Computed values

crystal  space group  method  remark  result  lab value
tetragonal CoSc2  I4/mmm, #139  r2SCAN  -  formation enthalpy -0.23 eV atom⁻¹  CoSc2 (I4/mcm): formation enthalpy -80.2 kJ/mol, or -0.277 eV per atom (give or take 0.02, by direct synthesis calorimetry)
trigonal TiNiAsO6  P-31c, #163  r2SCAN+U shifted to the HSE06 gap  -  long-wavelength refractive index 3.60; high-frequency dielectric constant 12.9; long-wavelength Δn 2.434; Δn at 589 nm 1.730; direct absorption edge (α = 1 μm⁻¹) 0.80 eV; calculated absorption onset energy minus bandgap 0.05 eV  -
K2NiCl2F2  C2/m  HSE06  -  calculated minimum direct band gap 5.31 eV  -
tetragonal AlMn3V2  P4/mmm, #123  r2SCAN  -  formation enthalpy -0.29 eV atom⁻¹  -
rhombohedral PuAc3Rb4Te8  R-3m, #166  r2SCAN+rVV10  -  Pu 5f orbital occupancy per atom 5.3; occupied Pu 5f band centre relative to the VBM -0.62 eV; Te 5s orbital occupancy per atom 1.7; occupied Te 5s band centre relative to the VBM -9.81 eV; Te 5p orbital occupancy per atom 4.7; occupied Te 5p band centre relative to the VBM -1.46 eV  -
triclinic C12H8ClN3OS  P-1, #2  HSE06  -  calculated band gap Eg 3.67 eV  -
tetragonal AuPt4Ni5  P4/mmm, #123  r2SCAN  -  DOS at the Fermi level (SOC included) 1.04 per eV per atom  -
KCuInCl6  C2  r2SCAN+rVV10  -  energy above the convex hull 24 meV per atom; cohesive energy 3.15 eV atom⁻¹; density ρ 2.97 g/cm3  -
trigonal RbGaSe2O8  P-3, #147  HSE06  -  calculated minimum direct band gap 5.45 eV; calculated Eg^SOC 5.29 eV  -
Sr2EuCu2GaO7  Ima2  r2SCAN  -  elastic stiffness constant C44 67.1 GPa; elastic stiffness constant C55 51.4 GPa; elastic stiffness constant C66 55.2 GPa  -
monoclinic Au2CuBa2  C2/m, #12  r2SCAN  -  plasma frequency ωp 2.83 eV; rms electron group velocity at EF 4.00 ×10⁵ m/s; resistivity–mean free path product (ρλ) 27.6 ×10⁻¹⁶ Ω m²; min. plasma freq. 2.49 eV; maximum plasma frequency 3.23 eV; ρλ product along the best axis 23.2 ×10⁻¹⁶ Ω m²  -
rhombohedral Pa2ThO7  R-3m, #166  r2SCAN shifted to the HSE06 gap  -  long-wavelength refractive index 2.19; high-frequency dielectric constant 4.81; n(589 nm) 2.25; long-wavelength Δn 0.003; Δn at 589 nm 0.001; Abbe number Vd 27  -
tetragonal In3Zr2  P4/m, #83  r2SCAN  metallic, and in good metals electrons carry most of the heat  B/G 1.72; longitudinal acoustic velocity 4.59 km/s; shear sound velocity 2.63 km/s; average speed of sound 2.92 km/s; Debye temperature θD 309 K; amorphous limit of the lattice thermal conductivity 0.69 W/(m K)  -
orthorhombic PdCaBaSi3  Fmmm, #69  r2SCAN  -  optical absorption per unit volume of a small spherical particle in water between 400 and 700 nm 14 μm²/μm³; optical absorption per unit volume of a small spherical particle in water between 700 and 1350 nm 7.2 μm²/μm³  -
BaPdTe  I41md  r2SCAN+rVV10  -  CBM effective mass 0.33 m_0  -
La4PtPTe2  P2/m  r2SCAN+rVV10  -  EFG Vzz (P) 1.02 ×10²¹ V/m²; electric field gradient asymmetry η at the phosphorus nucleus 0.27  -
Ba4PdIn  P21/m  r2SCAN  -  Ba 5d projected DOS at the Fermi level (states/eV per Ba atom) 0.91; Pd 4d projected DOS at the Fermi level (states/eV per Pd atom) 0.11; In 5s projected DOS at the Fermi level (states/eV per In atom) 0.045; In 5p projected DOS at the Fermi level (states/eV per In atom) 0.87  -
triclinic EuLiP3O9  P-1, #2  r2SCAN  -  net magnetization 0.50 μ_B/atom  -
orthorhombic OsNa5O4N  Cmcm, #63  r2SCAN  -  average volume per atom 13.6 Å³/atom  -
tetragonal GaZn3Ca2Ge4  P-4m2, #115  r2SCAN  -  magnitude of the Ga quadrupole coupling constant 17.5 MHz; position of the highest-frequency peak in the gallium NQR spectrum 8.75 MHz  -
HfCrMn  Imma  r2SCAN  -  net magnetization 0.012 T; spin polarisation at the Fermi level 6 %  -
cubic SnZr3O4F6  Fm-3m, #225  r2SCAN shifted to the HSE06 gap  -  direct absorption edge (α = 10 μm⁻¹) 4.57 eV; direct absorption coefficient at 589 nm 0.00 per μm; photovoltaic efficiency limit of a 0.5 μm film from direct optical transitions 0.0 %  -
tetragonal Pd8BaAs4  I4/m, #87  r2SCAN  -  plasma frequency ωp 3.17 eV; rms electron group velocity at EF 4.16 ×10⁵ m/s; resistivity–mean free path product (ρλ) 22.6 ×10⁻¹⁶ Ω m²; min. plasma freq. 3.14 eV; maximum plasma frequency 3.19 eV; ρλ product along the best axis 22.4 ×10⁻¹⁶ Ω m²  -
monoclinic ordered CaTe0.75S0.25  P2/c, #13  r2SCAN+rVV10  -  elastic stiffness constant C46 9.5 GPa  -
NiIr  R-3m  r2SCAN  -  imaginary part of the interband dielectric function at 0.5 eV 182; imaginary part of the interband dielectric function at 0.75 eV 103; imaginary part of the interband dielectric function at 1 eV 78; imaginary part of the interband dielectric function at 1.25 eV 50; imaginary part of the interband dielectric function at 1.5 eV 39; imaginary part of the interband dielectric function at 2 eV 27  -
Pd3Zn4  R-3m  r2SCAN  -  imaginary part of the interband dielectric function at 0.5 eV 114; imaginary part of the interband dielectric function at 0.75 eV 41; imaginary part of the interband dielectric function at 1 eV 18; imaginary part of the interband dielectric function at 1.25 eV 15; imaginary part of the interband dielectric function at 1.5 eV 8.3; imaginary part of the interband dielectric function at 2 eV 7.5  -
Fr4RhO5  I4  r2SCAN shifted to the HSE06 gap  -  ordinary-ray index of refraction at a wavelength of 589 nm 3.01; c-axis refractive index at 589 nm 2.20  -
monoclinic Ta2FeSr3O9  C2/m, #12  r2SCAN+U  -  mean net atomic charge of Sr from Bader analysis 1.65 e; mean net atomic charge of Fe from Bader analysis 1.52 e; mean net atomic charge of Ta from Bader analysis 2.96 e; mean net atomic charge of O from Bader analysis -1.38 e  -
tetragonal FeMnSi2  P4/mmm, #123  r2SCAN  -  plasma frequency ωp 5.11 eV; rms electron group velocity at EF 5.06 ×10⁵ m/s; resistivity–mean free path product (ρλ) 10.0 ×10⁻¹⁶ Ω m²; min. plasma freq. 4.93 eV; maximum plasma frequency 5.20 eV; ρλ product along the best axis 9.66 ×10⁻¹⁶ Ω m²  -
NdAg2In  Fm-3m  r2SCAN  -  formation enthalpy -0.42 eV atom⁻¹  -
monoclinic MnVP2O8  P2_1/m, #11  r2SCAN+U  -  modulus of rigidity 42.2 GPa; elastic modulus (E) 99.8 GPa; Poisson's ratio 0.18; density ρ 3.46 g/cm3; inverse volume compressibility 50.0 GPa; universal anisotropic index 0.72  -
triclinic Mo3O16P3  P-1, #2  r2SCAN+U  -  me* (14° from [10−1]) 28 m_0  -